First-principles data

[PET-OMat-S (machine-learned potential)] trigonal Zn₂Hg₂S₃Te (space group P3m1, no. 156): single-crystal elastic constant C44 = 14.77 GPa, isotropic Poisson ratio (VRH) = 0.355, longitudinal sound speed in the polycrystalline material = 3.365 km/s, shear sound speed (polycrystalline) = 1.595 km/s, Debye temperature (elastic) = 181.4 K
[MACE-MPA-0 (machine-learned potential)] tetragonal Nb₂SrCaO₆ (space group P4/mmm, no. 123): single-crystal elastic constant C44 = 41.51 GPa, isotropic Poisson ratio (VRH) = 0.333, longitudinal sound speed in the polycrystalline material = 7.319 km/s, shear sound speed (polycrystalline) = 3.662 km/s, Debye temperature (elastic) = 515.4 K
[PET-OMat-S (machine-learned potential)] hexagonal close-packed lanthanum metal: single-crystal elastic constant C44 = 7.16 GPa, isotropic Poisson ratio (VRH) = 0.347, longitudinal sound speed in the polycrystalline material = 2.263 km/s, shear sound speed (polycrystalline) = 1.095 km/s, Debye temperature (elastic) = 109.3 K [measured: La (hexagonal, P63/mmc): longitudinal speed of sound 2770 m/s (293 K); La (α, P63/mmc): transverse speed of sound 1540 m/s, Debye temperature 149 K (from elastic constants, sound velocity); La (α, dhcp, P63/mmc): Poisson's ratio 0.28]
[MACE-MPA-0 (machine-learned potential)] rhombohedral GaV₃O₆ (space group R3, no. 146) (remark: doubtful): single-crystal elastic constant C44 = 6.02 GPa, isotropic Poisson ratio (VRH) = 0.347, longitudinal sound speed in the polycrystalline material = 4.971 km/s, shear sound speed (polycrystalline) = 2.408 km/s, Debye temperature (elastic) = 282.0 K
[MACE-MPA-0 (machine-learned potential)] tetragonal Pb₂SrBaO₆ (space group P4/mmm, no. 123): single-crystal elastic constant C44 = 38.50 GPa, isotropic Poisson ratio (VRH) = 0.287, longitudinal sound speed in the polycrystalline material = 4.811 km/s, shear sound speed (polycrystalline) = 2.629 km/s, Debye temperature (elastic) = 345.7 K
[PET-OMat-S (machine-learned potential)] trigonal CuCo₂ (space group P-3m1, no. 164): single-crystal elastic constant C44 = 64.66 GPa, isotropic Poisson ratio (VRH) = 0.306, longitudinal sound speed in the polycrystalline material = 5.563 km/s, shear sound speed (polycrystalline) = 2.941 km/s, Debye temperature (elastic) = 437.8 K
[SevenNet-0+D3(BJ) (machine-learned potential)] trigonal ordered GaSe₀.₈₇₅S₀.₁₂₅ (space group P3m1, no. 156): single-crystal elastic constant C44 = 7.35 GPa
[SevenNet-l3i5 (machine-learned potential)] Cr6RuPdN2 (space group P4/mmm): single-crystal elastic constant C44 = 43.93 GPa
[LDA] rhombohedral AlScY₂N₄ (space group R-3m, no. 166): single-crystal elastic constant C44 = 127.9 GPa
[PBE+D3(BJ)] wurtzite InSb (space group P63mc) (remark: doubtful): single-crystal elastic constant C44 = 15.16 GPa, isotropic Poisson ratio (VRH) = 0.307, empirical Vickers hardness estimate = 2.775 GPa, longitudinal sound speed in the polycrystalline material = 3.428 km/s, shear sound speed (polycrystalline) = 1.811 km/s, Debye temperature (elastic) = 184.2 K [measured: InSb (F-43m): Poisson's ratio 0.298 (isotropic average of measured elastic constants), Knoop hardness 2.2 GPa, longitudinal speed of sound 3.59 km/s (293 K), transverse speed of sound 1.91 km/s (293 K); InSb (zincblende, F-43m): Debye temperature 200 K (0 K)]
[MACE-MPA-0 (machine-learned potential)] Ba3Sc2O6 (space group I4/mmm): single-crystal elastic constant C44 = 39.87 GPa, isotropic Poisson ratio (VRH) = 0.303, longitudinal sound speed in the polycrystalline material = 5.387 km/s, shear sound speed (polycrystalline) = 2.866 km/s, Debye temperature (elastic) = 368.6 K
[PBE] wurtzite cadmium monoxide (remark: doubtful): single-crystal elastic constant C44 = 18.21 GPa, isotropic Poisson ratio (VRH) = 0.407, longitudinal sound speed in the polycrystalline material = 4.303 km/s, shear sound speed (polycrystalline) = 1.703 km/s, Debye temperature (elastic) = 222.6 K [measured: CdO (cubic, Fm-3m): Debye temperature 415 K]
[MACE-MPA-0 (machine-learned potential)] tetragonal ordered YIn₀.₅Ga₂.₅ (space group I4/mmm, no. 139): single-crystal elastic constant C44 = 44.62 GPa, isotropic Poisson ratio (VRH) = 0.250, longitudinal sound speed in the polycrystalline material = 4.176 km/s, shear sound speed (polycrystalline) = 2.412 km/s, Debye temperature (elastic) = 290.6 K
[PET-MAD-S 1.6 (machine-learned potential)] trigonal BiCa₂Cl (space group P3m1, no. 156): single-crystal elastic constant C44 = 1.38 GPa, isotropic Poisson ratio (VRH) = 0.410, longitudinal sound speed in the polycrystalline material = 2.873 km/s, shear sound speed (polycrystalline) = 1.121 km/s, Debye temperature (elastic) = 115.7 K
[SevenNet-l3i5 (machine-learned potential)] Ge2SSe (space group R-3m): single-crystal elastic constant C44 = 44.94 GPa, isotropic Poisson ratio (VRH) = 0.257, longitudinal sound speed in the polycrystalline material = 4.430 km/s, shear sound speed (polycrystalline) = 2.533 km/s, Debye temperature (elastic) = 300.9 K
[PET-OMAD-S (machine-learned potential)] WAs (space group I41md), on the lattice of TaAs: single-crystal elastic constant C44 = 65.01 GPa